Computed values

## Hg2MgPb3Te6 (Cmmm), under 4 GPa
GGA-PBEsol results
mean atomic volume: 28 Å^3/atom

## Co2RuTa (I4/mmm), (001) biaxial strain, ε = -0.8%
GGA-PBEsol results
mean atomic volume: 12 Å^3/atom

## AlAu2Mg (Fm-3m)
EAM (force field) results
mean atomic volume: 18 Å^3/atom

## Fe2UGe2 (I4/mmm), +1% axial strain in the [001] direction
SevenNet-0 (machine-learned potential) results
mean atomic volume: 16 Å^3/atom

## CuIr3Zr2Si4 (P-4m2), (001) biaxial strain, ε = +1%
optPBE-vdW results
mean atomic volume: 16 Å^3/atom

## rock-salt GaP (Fm-3m)
TPSS results
mean atomic volume: 17 Å^3/atom
measured: GaP (F-43m): volume 20.24 Å³/atom (diffraction)

## Fe3Mn (P4/mmm)
MACE-MPA-0 (machine-learned potential) results
mean atomic volume: 11 Å^3/atom

## Ge4Si3C (R3m), (11-20) biaxial strain, ε = -3%
GFN1-xTB (tight binding) results
mean atomic volume: 20 Å^3/atom

## Y2SrF8 (P4/mmm)
r²SCAN results
mean atomic volume: 15 Å^3/atom

## InB3NP3 (Pm), at 3 GPa
r²SCAN results
mean atomic volume: 13 Å^3/atom

## Fe2CuSi (Fm-3m)
MACE-MPA-0 (machine-learned potential) results
mean atomic volume: 11 Å^3/atom

## η-Sn4Au (Ccce)
r²SCAN results
mean atomic volume: 26 Å^3/atom
measured: Sn4Au (Aea2): volume 24.84 Å³/atom (diffraction)

## Ag2CdSnTe4 (I-42m)
PET-OMat-S (machine-learned potential) results
mean atomic volume: 35 Å^3/atom

## PdSrSb2O6 (R3)
vdW-DF2 results
mean atomic volume: 16 Å^3/atom

## TiCo3CuAl (Amm2)
EAM (force field) results
mean atomic volume: 13 Å^3/atom

## Ca2BaNP (P4/mmm), under 4.5 GPa
PET-OMAD-S (machine-learned potential) results
mean atomic volume: 22 Å^3/atom

## Cu4KAs3 (P4/mmm)
optPBE-vdW results
mean atomic volume: 20 Å^3/atom

## C10H8N2S (P-1)
r2SCAN+D3(BJ)-ATM results
mean atomic volume: 10 Å^3/atom
measured: volume 10.49 Å³/atom (120 K, diffraction)

## GeS (Imma), at 1.5 GPa
r2SCAN+D3(BJ) results
mean atomic volume: 25 Å^3/atom
measured: GeS (Pnma) at ambient pressure: volume 20.48 Å³/atom (diffraction)

## TiSHCl (R3m), (0001) biaxial strain, ε = -0.8%
DFT-LDA results
mean atomic volume: 14 Å^3/atom

## InAu2PdCo (P3m1), +2% axial strain in the [0001] direction
HISS results
mean atomic volume: 19 Å^3/atom

## Zr2WHfSi4 (Pmm2)
r²SCAN results
mean atomic volume: 17 Å^3/atom

## BrF5 (Cmc21)
PET-OMat-S+D3(BJ) (machine-learned potential) results
remark: doubtful: it relaxed to a cell whose proportions differ from the given one's by over 8%
mean atomic volume: 16 Å^3/atom

## Sn3Fe2Hf (Cmmm)
GGA-PBEsol results
mean atomic volume: 19 Å^3/atom